{"compound": "NiTa2NbN4", "space_group": "Pnnm", "method": "r2SCAN", "remark": "the magnetic order is undecided", "maximum atomic magnetic moment μ_max [μB]": 1.33, "saturation magnetization [T]": 0.00, "absolute value of the spin polarization at E_F [%]": 0.00, "energy change from FM to the most stable non-FM ordering [meV per magnetic atom]": 0.0}
{"compound": "FeMn2Sn", "space_group": "P4/mmm", "experiment": "FeMn2Sn (alloy, P63/mmc): saturation moment per atom 1.045 μB (5 K, neutron powder diffraction)", "method": "r2SCAN", "maximum atomic magnetic moment μ_max [μB]": 3.69, "saturation magnetization [T]": 0.00, "absolute value of the spin polarization at E_F [%]": 0.00, "energy change from FM to the most stable non-FM ordering [meV per magnetic atom]": -33}